Computed values

r²SCAN-L predicts that CoHfNiSi₃ in R3m (at 4 GPa) has a density of states within about 0.2 eV of the Fermi level of 0.328 states/eV per atom.
HSE12s+SOC gives Al₃Cu₂PtZr₃ in P-62m a volume of 17.0 Å³/atom.
PET-MAD-S 1.6 (machine-learned potential) predicts that CdMgSTe in Pm (+1.8% shear strain between [001] and [010]) has a lowest optical phonon at the zone centre (negative if imaginary) of 27.58 cm⁻¹.
LDA predicts that LuNbO4 in Cmc21 has a volume of 12.8 Å³/atom.
HLE17 predicts that InNaO₈W₂ in P-3m1 has a calculated smallest direct gap of 4.704 eV.
Measurements on unstrained FeNi3 (Pm-3m) find a volume of 11.14 Å³/atom (diffraction). SevenNet-0 (machine-learned potential) predicts that L12 FeNi₃ (-2% uniaxial strain along [110]) has a volume of 11.0 Å³/atom.
PBEsol predicts that AcLuO3 in Cm (remark: doubtful: the cell's symmetry or starting geometry may have kept it from a lower structure) has a static dielectric constant of 20.4.
LAK predicts that YTl2BiSe2S2 in P2/m has a volume of 30.1 Å³/atom.
HSE06 gives LaYV2O8 in I-4 (-2% biaxial strain in the (100) plane) a calculated band gap of 4.35 eV.
r²SCAN predicts that KNaTiF6 in P312 (+3% biaxial strain in the (10-10) plane, other dimensions held) has a calculated band gap of 5.58 eV.
HSE06 predicts that β-RuP4 in P-1 has a formation energy of -0.62 eV/atom.
DD-r²SCANH predicts that AgO₂Y in P6₃/mmc has a calculated band gap of 3.35 eV.